DFT results

1. α-Si₃N₄, -1.2% biaxial strain in the (0001) plane: HSE06@PBE computed band gap 6.37 eV [measured: unstrained Si3N4 (P31c): optical gap 5.6 eV (powder, diffuse reflectance edge)]
2. monoclinic TiSnS₄ (space group Pc, No. 7), -1.2% biaxial strain in the (001) plane: HSE06 hybrid DFT (remark: doubtful: the k-points may have missed a band edge, or a crossing of bands) computed band gap 0.53 eV
3. LuYAl2O6 (space group I-42m): PBE0 computed band gap 6.22 eV
4. cubic Na₃CuBr₄ (space group P-43m, No. 215): HSEsol computed band gap 3.39 eV
5. LiZnAuSn (space group F-43m): optB88-vdW computed band gap 0.00 eV
6. BiSbO4 (space group P21/c), -4.5% biaxial strain in the (001) plane, other dimensions held: HSE06@PBE computed band gap 2.77 eV
7. elpasolite Cs₂LiYCl₆: HSE06@PBE computed band gap 6.54 eV [measured: band gap 7.5 eV (estimate from optical spectroscopy)]
8. monoclinic Ge₃Bi₂Se₃Te₃ (space group C2/m, No. 12): r2SCAN meta-GGA computed band gap 0.00 eV
9. ScYAlN3 (space group P3m1): DFT (PBEsol) (remark: doubtful: the gap is so narrow that the bands may be crossed or inverted) computed band gap 0.14 eV
10. cubic Cu₃In (space group Pm-3m, No. 221): WC+SOC computed band gap 0.00 eV
11. rhombohedral Cd₃SSe₂ (space group R3, No. 146), +2% biaxial strain in the (0001) plane: DFT (PBEsol) computed band gap 0.63 eV
12. orthorhombic Ca₂Mg₂HfScGe₄ (space group Amm2, No. 38), +1.6% biaxial strain in the (001) plane, other dimensions held: PBEsol+SOC computed band gap 0.00 eV
13. CrFePtNi (space group P4mm): WC computed band gap 0.00 eV
14. Cd3SeTe2 (space group Imm2): rev-vdW-DF2 computed band gap 0.44 eV
15. wurtzite MgTe, +3% biaxial strain in the (10-10) plane: r2SCAN meta-GGA computed band gap 2.87 eV [measured: unstrained MgTe (β, wurtzite, P63mc): band gap 3.49 eV (direct)]
16. orthorhombic Ta₂O₅ (space group Pmm2, No. 25): PBE0@PBE computed band gap 4.55 eV [measured: Ta2O5 (phase not stated): band gap 4.0 eV (approximate)]
17. rhombohedral SbI3 (space group R-3), at 8 GPa: GLLB-SC computed band gap 2.38 eV [measured: SbI3 (R-3) at ambient pressure: band gap 2.2 eV]
18. hexagonal NaLiS₂ (space group P6₃/mmc, No. 194), -3% biaxial strain in the (0001) plane: HSE06@PBE computed band gap 1.71 eV
19. orthorhombic NbTaTi₆Si₈ (space group Pmm2, No. 25): TPSS computed band gap 0.00 eV
20. WNbTe₄, sheet: r2SCAN meta-GGA computed band gap 0.00 eV
21. alpha-GeSe: rev-vdW-DF2 computed band gap 0.63 eV [measured: band gap 1.1 eV (orthorhombic, indirect)]
22. monoclinic YNbO₄ (space group P2₁, No. 4): HSE06 hybrid DFT computed band gap 4.01 eV [measured: YNbO4 (C2/c): band gap 4.1 eV]
23. Mo2SeTe3 (space group P21/m): rev-vdW-DF2 computed band gap 0.00 eV
24. orthorhombic WMoO₄ (space group Cmmm, No. 65): DFT (PBEsol) computed band gap 0.00 eV